Crystal	Space group	experiment	Theory	Result
tetragonal Au2AlGaS4	I-4, No. 82	-	AM05	volume 21 Å³/atom
rhombohedral GaS	R-3m, No. 166	GaS (3-layer polytype, R-3m): band gap 2.55 eV (film, room-temperature photoluminescence)	rev-vdW-DF2	calculated smallest direct gap 1.373 eV
trigonal La4Sc2O9	P3m1, No. 156	-	r2SCAN	volume 15 Å³/atom
Al6P5As	Pmm2	-	HSE06	calculated band gap 2.0 eV